First-principles data

Within r2SCAN, Ir6Al2B (Fm-3m) is found to have an average volume per atom of 13.5 Å³/atom.
Within LDA, AlAs2In3P2 (No. 5) is found to have an average volume per atom of 24.8 Å³/atom.
Within PBEsol, InTa3 (No. 123) (+1.2% biaxial strain in the (100) plane) is found to have an average volume per atom of 18.6 Å³/atom.
In the lab, unstrained ScN (Fm-3m) shows a volume of 10.94 Å³/atom (diffraction). Within SOGGA, B1 scandium mononitride (+3% uniaxial strain along [111]) is found to have an average volume per atom of 11.3 Å³/atom.
Within PBEsol, PtRh (R-3m) is found to have an average volume per atom of 14.3 Å³/atom.
Al2Se5 (No. 87) was studied in LDA, where its average volume per atom equals 23.2 Å³/atom.
Within PBEsol, CrHf4 (No. 87) (at 6 GPa) is found to have an average volume per atom of 18.4 Å³/atom.
H2SeTe3Y2 (No. 6) was studied in rVV10, where its average volume per atom equals 28.4 Å³/atom.
Within r2SCAN+D3(BJ), Br2ClY (No. 12) (+1.5% biaxial strain in the (001) plane) is found to have an average volume per atom of 34.6 Å³/atom.
Within PET-MAD-S 1.6 (machine-learned potential), AuBa2La (No. 123) is found to have an average volume per atom of 39.8 Å³/atom.
BaSr3Zn4In4 (Pm) was studied in HSE06, where its average volume per atom equals 28.0 Å³/atom.
As measured, unstrained CaO (Fm-3m) has a volume of 13.92 Å³/atom (298 K, diffraction). Within PBEsol0, rocksalt calcia (-1% biaxial strain in the (110) plane) is found to have an average volume per atom of 13.3 Å³/atom.
C2N2Nb3Ta (No. 156) was studied in HSE06, where its average volume per atom equals 11.0 Å³/atom.
Cl2HfI4Rb2 (No. 12) (-1% uniaxial strain along [100]) was studied in HSEsol, where its average volume per atom equals 36.9 Å³/atom.
Within TM, Ba2O6TiZr (No. 225) is found to have an average volume per atom of 13.8 Å³/atom.
Within r2SCAN, AgAuIn2Te4 (No. 42) is found to have an average volume per atom of 35.2 Å³/atom.
InMg3 (No. 194) was studied in r2SCAN, where its average volume per atom equals 22.2 Å³/atom.
As4BeMgSn2 (No. 121) was studied in PBE0, where its average volume per atom equals 24.5 Å³/atom.
Within r2SCAN, BiPtTe (No. 31) (+0.8% uniaxial strain along [001]) is found to have an average volume per atom of 26.5 Å³/atom.
Measurements on unstrained Ca (Fm-3m) find a volume of 43.63 Å³/atom (299 K, diffraction). Within OFR2, fcc Ca (Fm-3m) (+3% uniaxial strain along [111]) is found to have an average volume per atom of 42.2 Å³/atom.
MgSrRh4 (F-43m) was studied in TM, where its average volume per atom equals 17.4 Å³/atom.
Within LDA, NiPd2In3 (P-3m1) is found to have an average volume per atom of 16.0 Å³/atom.
Within PBEsol, Sr2CuAg (P4/mmm) is found to have an average volume per atom of 26.7 Å³/atom.
Within PBEsol, YMn2Cd (R3m) (remark: doubtful) is found to have an average volume per atom of 18.7 Å³/atom.